First-principles data

RuCuAl4 [I422, No. 97], Ni atom occupying a Cu lattice site, 1 out of 4 by SevenNet-l3i5 (machine-learned potential) -> ΔE_sub -0.75 eV
Al2Ge2O7 (001) surface [C2/c, No. 15], 9.1-Å-thick slab by r2SCAN+rVV10 -> conduction band minimum below the vacuum level 4.32 eV
AgCuIn4 [I422, No. 97] by PET-MAD-S 1.6 (machine-learned potential) -> volume 21.0 Å^3/atom
ScSb3Se2Te4, neutral Te-on-Se antisite (3-fold site) in a sheet, 20-atom cell by DFT-PBEsol (remark: doubtful) -> conduction band minimum below the vacuum level 4.10 eV
In2GaTe2Se [P3m1, No. 156] by DFT-PBEsol -> volume 26.2 Å^3/atom
NbMoSe2S2 [P-6m2, No. 187], Bi atom occupying a S lattice site, doped with 12.5% bismuth by PBE+D3(BJ) -> a 3.303 Å, length of lattice vector c 12.46 Å, average bond length at the dopant site (3 nearest neighbors) 2.869 Å, relative variation of the volume per atom 2.347 %
RuRhAl2 [P4/mmm, No. 123] by PET-OMAD-S (machine-learned potential) -> elastic stiffness constant C44 119.4 GPa, isotropic Poisson ratio (VRH) 0.263
wurtzite cadmium(II) selenide [P6_3mc, No. 186] by MS2 (remark: doubtful: it includes the strain energy of another functional's geometry) -> E_f -0.57 eV atom⁻¹; vs experiment: formation enthalpy = -147.1 kJ/mol (α, 298.15 K, third-law evaluation, Knudsen effusion vapour pressure)
Zn3SSeTe [P3m1, No. 156] by Stillinger-Weber (force field) -> isotropic shear modulus μ (Hill approximation) 36.49 GPa, polycrystalline Young's modulus (Hill) 96.60 GPa, elastic stiffness constant C11 163.2 GPa, elastic stiffness constant C12 77.50 GPa, elastic stiffness constant C13 56.72 GPa, elastic stiffness constant C33 126.1 GPa
gallium monoselenide, two-dimensional structure by DFT-r2SCAN -> a 3.767 Å, distance between the outermost atomic planes 4.754 Å
InTiF4 [P-43m] by DFT-PBEsol -> largest on-site spin moment 0.863 Bohr magnetons
CdI2-type H2ZnO2, two-dimensional structure, 3-layer by revPBE+D3(BJ) -> calculated Eg 2.59 eV
HfTaSSe3 [Cm, No. 8], two-dimensional structure, 1-layer slab by PBE+D3(BJ) -> electronic density of states near the Fermi level (within about 0.2 eV) 0.342 states/eV per atom
3R-copper indium oxide (10-10) surface, 4.8-Å-thick slab by DFT-PBE -> mean nearest-neighbour distance 1.883 Å, slab thickness between the outermost nuclei 4.210 Å, shortest interatomic distance 1.722 Å
ZrBeSi [P6_3/mmc, No. 194], neutral Be-on-Si antisite defect, 24 atoms per supercell by DFT (LDA) -> calculated HOMO-LUMO energy gap ΔEHL 0.000 eV
zinc-blende SnC [F-43m], B substituting for Sn, 25% B by revPBE (remark: doubtful) -> total spin moment ms of the cell 0.000 Bohr magnetons, largest on-site spin moment 0.000 Bohr magnetons
ordered Sn0.5Si0.5C (11-20) surface [P3m1, No. 156], 8.4-Å-thick slab by PBE+D3(BJ) -> VBM depth below vacuum 4.67 eV
InSbSe3 [R3m, No. 160] by r2SCAN+D4 -> calculated Eg 0.67 eV; vs experiment: InSbSe3 (Pnma): band gap = 0.92 eV (optical measurement)
AuCuSb2 (10-10) surface [P-3m1, No. 164], 7.5-Å-thick slab by DFT-PBE -> mean nearest-neighbour distance 2.662 Å, slab thickness between the outermost nuclei 5.964 Å, shortest interatomic distance 2.626 Å
YScInN3 [Imm2], (010) surface, 9.5 Å film by rVV10 (remark: doubtful: it includes the strain energy of another functional's geometry) -> γ_surf 1.15 J m-2
NiCdSn2 [P-3m1, No. 164] by DFT-PBEsol -> elastic-constant Debye temperature TD 256.3 K
columbium carbide (110) surface [F-43m, No. 216], 5.1-Å-thick slab by DFT-PBEsol -> workfunction 3.98 eV; vs experiment: NbC (Fm-3m): work function = 4.02 eV (298 K)
Ba2Ag2PBi [P-6m2, No. 187] by DFT (LDA) (remark: doubtful) -> electronic density of states near the Fermi level (within about 0.4 eV) 0.134 states/eV per atom
PbO-type ferrous telluride, two-dimensional structure, 2-layer by PBE+D3(BJ) -> electronic density of states near the Fermi level (within about 0.2 eV) 0.588 states/eV per atom, spin polarization near the Fermi level 14.72 %, largest on-site spin moment 2.011 Bohr magnetons
zinc-blende aluminium arsenide (110) surface, 4.1-Å-thick slab by DFT-PBE -> mean nearest-neighbour distance 2.414 Å, slab thickness between the outermost nuclei 2.486 Å, shortest interatomic distance 2.414 Å
cuprite-structure disilver oxide (111) surface, 10.7-Å-thick slab by DFT-r2SCAN -> VBM depth below vacuum 5.09 eV
Fe2Ni [Cmme], (110) surface, 4.6 Å film by DFT-PBEsol (remark: doubtful: the cells may differ in a second way, such as a distortion that only some of them made, so their differences needn't come from the stated change) -> γ_surf 2.76 J m-2
tungsten sulfide selenide [P3m1, No. 156], Mo atom occupying a W lattice site (next to 6 S), 1 out of 12 by PET-OMat-S+D3(BJ) (machine-learned potential) -> ΔE_sub -0.19 eV
CaMgTe2 (11-20) surface [P3m1, No. 156], 9.5-Å-thick slab by DFT-PBEsol -> VBM depth below vacuum 5.49 eV
Ti3Al5 [Pmmm, No. 47], Sn atom occupying an Al lattice site (site 1 of 4), 1 out of 20 by DFT-PBE -> electronic density of states near the Fermi level (within about 0.4 eV) 0.583 states/eV per atom
SiO2, (100) film, about 10 Å thick, with Se for the outermost O by revPBE -> workfunction 3.52 eV
strontium tellurite [P2_1/m, No. 11] by SevenNet-0+D3(BJ) (machine-learned potential) -> B0 44 GPa